DFT results

With PBEsol+D3(BJ), we obtain for LiGaO<sub>2</sub> (P4/mmm, tetragonal) (+1.6% uniaxial strain along [001]) a mean atomic volume of 8.4 Å^3/atom. In experiments on unstrained LiGaO2 (Pna21), the volume is 10.75 Å³/atom (diffraction). With SevenNet-l3i5 (machine-learned potential), we obtain for ScCu<sub>2</sub>InO<sub>4</sub> (C2/m, monoclinic) (+3% uniaxial strain along [001]) a mean atomic volume of 13.8 Å^3/atom.